Calculated properties

We ran PBEsol on Al4N3P (R3m) and found that its D(E) averaged from about 0.2 eV below to about 0.2 eV above EF is 0.132 states/eV per atom, its Voigt–Reuss–Hill shear modulus is 68.18 GPa, its Hill-averaged Young's modulus is 177.0 GPa, its elastic stiffness coefficient c11 is 247.8 GPa, its elastic stiffness coefficient c12 is 71.77 GPa and its elastic stiffness coefficient c13 is 87.64 GPa. When CuFe2Zr3 (P4/mmm) is calculated with LDA, the D(E) averaged from about 0.2 eV below to about 0.2 eV above EF is 0.782 states/eV per atom. We ran PBEsol on CoIr2Nb (Amm2) and found that its D(E) averaged from about 0.2 eV below to about 0.2 eV above EF is 0.621 states/eV per atom and its total energy with respect to the Cmcm structure is 17.50 meV/atom. When MgPb2Te4Zn (Pmmm) is calculated with HSE06, the D(E) averaged from about 0.2 eV below to about 0.2 eV above EF is 0.142 states/eV per atom. When IrRu5 (Cmmm) (under 9 GPa) is calculated with r2SCAN, the D(E) averaged from about 0.2 eV below to about 0.2 eV above EF is 0.928 states/eV per atom. We ran PBEsol on L10 NiFe (P4/mmm) (+1.12% shear strain between [001] and [100]) and found that its D(E) averaged from about 0.2 eV below to about 0.2 eV above EF is 0.645 states/eV per atom, its ⟨vF⟩ is 4.531 10⁵ m/s, its spin polarization near the Fermi level is -31.05 %, its maximum local spin moment is 2.533 μB, its energy relative to the unstrained structure is 0.621 meV/atom and its shear component of the stress tensor is 1.642 GPa. When unstrained NiFe (alloy, Fm-3m) is measured, the ordered moment is 2.6 μB (for Fe, neutron diffuse scattering). We ran PBEsol on Cd2LaNi (Cmcm) and found that its D(E) averaged from about 0.2 eV below to about 0.2 eV above EF is 0.485 states/eV per atom. When GeNi2Pt3Si4 (Amm2) is calculated with PBEsol, the D(E) averaged from about 0.2 eV below to about 0.2 eV above EF is 0.436 states/eV per atom. We ran r2SCAN on Cr3Si-type AlMo3 (+0.75% biaxial strain parallel to (111)) (remark: doubtful: the average over energy may be far from the value at the Fermi level itself, and can even change the other way) and found that its D(E) averaged from about 0.2 eV below to about 0.2 eV above EF is 0.452 states/eV per atom. We ran optB88-vdW on As3B2In2N (Amm2) (remark: doubtful) and found that its D(E) averaged from about 0.2 eV below to about 0.2 eV above EF is 0.404 states/eV per atom. We ran SCAN on In2LaPdSi (I4mm) and found that its D(E) averaged from about 0.2 eV below to about 0.2 eV above EF is 0.281 states/eV per atom. When A15 InNb3 (+2% biaxial strain parallel to (001), zero out-of-plane strain) is calculated with r2SCAN, the D(E) averaged from about 0.2 eV below to about 0.2 eV above EF is 1.522 states/eV per atom, the energy relative to the unstrained structure is 14.96 meV/atom and the direction-averaged in-plane stress σip (positive for tension) is 6.454 GPa. We ran PBEsol on CoHfIrSc (F-43m) (-2% biaxial strain parallel to (110)) and found that its D(E) averaged from about 0.2 eV below to about 0.2 eV above EF is 0.653 states/eV per atom, its ⟨vF⟩ is 3.675 10⁵ m/s, its spin polarization near the Fermi level is -2.83 %, its maximum local spin moment is 0.765 μB, its magnetocrystalline anisotropy energy (positive for an easy axis) is -0.021 meV/atom and its K_MCA (> 0 for an easy axis) is -0.217 MJ/m³. When CoF6Rb2 (Fm-3m) (ε_[001] = -1.2%, uniaxial) is calculated with PBEsol, the D(E) averaged from about 0.2 eV below to about 0.2 eV above EF is 0.897 states/eV per atom, the spin polarization near the Fermi level is -100 % and the maximum local spin moment is 0.777 μB. When Zr4C2TeSe (P-6m2) is calculated with LDA (VWN), the D(E) averaged from about 0.2 eV below to about 0.2 eV above EF is 0.228 states/eV per atom. We ran r2SCAN on ReCoIn (I4mm) and found that its D(E) averaged from about 0.2 eV below to about 0.2 eV above EF is 0.705 states/eV per atom, its ⟨vF⟩ is 2.473 10⁵ m/s, its spin polarization near the Fermi level is -49.83 %, its Voigt–Reuss–Hill shear modulus is 78.15 GPa, its Hill-averaged Young's modulus is 206.6 GPa and its elastic stiffness coefficient c11 is 338.1 GPa. When MoSi4Ti3 (Pmmm) (+3% biaxial strain parallel to (001)) is calculated with PBEsol+SOC, the D(E) averaged from about 0.2 eV below to about 0.2 eV above EF is 0.645 states/eV per atom. When Al3Hf4 (P6/mmm) is calculated with LAK, the D(E) averaged from about 0.2 eV below to about 0.2 eV above EF is 0.337 states/eV per atom. We ran LDA on Al2C2CrTa3 (P3m1) (+3% biaxial strain parallel to (0001), zero out-of-plane strain) and found that its D(E) averaged from about 0.2 eV below to about 0.2 eV above EF is 0.476 states/eV per atom, its energy relative to the unstrained structure is 33.11 meV/atom and its direction-averaged in-plane stress σip (positive for tension) is 12.35 GPa. We ran r2SCAN on EuFSbZn (P4/nmm) (shear strain of +2.25% between the [001] and [100] directions) and found that its D(E) averaged from about 0.2 eV below to about 0.2 eV above EF is 2.030 states/eV per atom, its spin polarization near the Fermi level is 98.95 % and its maximum local spin moment is 6.551 μB. We ran HSE06 on Ac2KOsSe6 (Fm-3m) and found that its D(E) averaged from about 0.2 eV below to about 0.2 eV above EF is 0.134 states/eV per atom, its spin polarization near the Fermi level is -92.54 % and its maximum local spin moment is 1.816 μB. We ran optB86b-vdW on V2CoGa (Immm) (+3.38% shear strain between [001] and [010]) and found that its D(E) averaged from about 0.2 eV below to about 0.2 eV above EF is 0.928 states/eV per atom and its ⟨vF⟩ is 2.482 10⁵ m/s. We ran r2SCAN on PbHg4S3Te2 (I4/mmm) and found that its D(E) averaged from about 0.2 eV below to about 0.2 eV above EF is 0.317 states/eV per atom. We ran r2SCAN+rVV10 on TiWMn4 (F-43m) and found that its D(E) averaged from about 0.2 eV below to about 0.2 eV above EF is 1.426 states/eV per atom.